Calculated properties

Sc6Zr2O (C2/m), (201) surface by r2SCAN meta-GGA → specific surface energy 1.25 J/m^2
MoLuO4 (P2/c, monoclinic), temperature: 300 by r2SCAN meta-GGA (remark: without scattering by spins) → largest eigenvalue of κ_lat (r2SCAN, phonon BTE, T = 300 K) 7.07 W/(m·K), lattice contribution to the thermal conductivity at 300 K (directional average, single isotope per element, r2SCAN + BTE) 6.15 W/(m·K), lattice thermal conductivity κa at 300 K from r2SCAN BTE calculations 6.52 W/(m·K), lattice thermal conductivity along the b axis at 300 K (BTE, r2SCAN) 4.92 W/(m·K), c-axis κ_lat at 300 K from first-principles Boltzmann transport (r²SCAN) 6.89 W/(m·K)
AlGa2N3 (Cmc21, orthorhombic) by HSE06 hybrid DFT → computed minimum direct band gap 4.02 eV, computed band gap including spin-orbit coupling 4.02 eV, calculated density 5.23 g/cm3, energy relative to the most stable decomposition products 2 meV/atom; vs observed: AlGa2N3 (alloy, P63mc): band gap = 4.09 eV (film, photoluminescence peak)
La2SnTe (C2/c) by HSE06 hybrid DFT → HSE06 BTE mean free path Λ50 at 50% thermal conductivity accumulation at 300 K 47.0 nm, fractional four-phonon scattering rate Γ4/Γ_tot of heat-carrying phonons at 300 K from the HSE06 Boltzmann transport equation (BTE) 15.6 %
CdK4P2 (R-3m, rhombohedral) by r2SCAN meta-GGA → shear modulus μ 9 GPa, Young's modulus E 22 GPa
CdCuAgSiSe4 (I-4, tetragonal) by HSE06 hybrid DFT → computed VBM–CBM gap 1.68 eV
ScAg5 (C2/m) by r2SCAN meta-GGA → heat of formation -0.09 eV atom⁻¹
Sn4TcTi(001) surface (I4/mcm, tetragonal) by r2SCAN meta-GGA → specific surface energy 0.98 J/m^2
defect chalcopyrite Ga2MnS4 by HSE06 hybrid DFT → computed minimum direct band gap 3.58 eV; vs observed: band gap = 3.47 eV (single crystal, in the basal plane, spectroscopic ellipsometry)
AlNb4C2 (Cmcm, orthorhombic) by G0W0@r2SCAN → hot-electron lifetime at 2 eV (G0W0) 8.5 fs, electron λ_inel (2 eV, G₀W₀) 2.3 nm, electron λ_inel (5 eV, G₀W₀) 0.6 nm, hot-hole lifetime at 2 eV (G0W0) 8.7 fs, inelastic mean free path (IMFP) of 2 eV holes from G₀W₀ 1.9 nm
NiTaB (Cmcm, orthorhombic) by r2SCAN meta-GGA → incompressibility 273 GPa
Sm6Ge3Se14 (P3) by r2SCAN+rVV10 → incompressibility 63 GPa